DFT results

Calculations on C16H12O3 [P21, #4] with r²SCAN+rVV10 yield a calculated band gap Eg of 1.78 eV. With GW (G0W0@HSE06), we obtain for β-mercury sulfide [F-43m, #216] a calculated band gap Eg of 0.48 eV. Experimentally, HgS (F-43m) has an optical gap of 0.54 eV (film, absorption edge from transmission and reflection).